Calculated properties

PBE gives beta-Ge3N4 (P63/m) (remark: without LO-TO splitting) a highest phonon wavenumber at q = 0 (without LO–TO splitting) of 867 1/cm. As measured, Ge3N4 (Fd-3m) has a highest zone-centre phonon of 856 cm⁻¹ (powder, Raman spectroscopy).
PBE+D3(BJ) gives hexagonal ReSSe (P6̄m2, No. 187) a lowest zone-center optical phonon frequency (negative if imaginary) of 29.51 1/cm.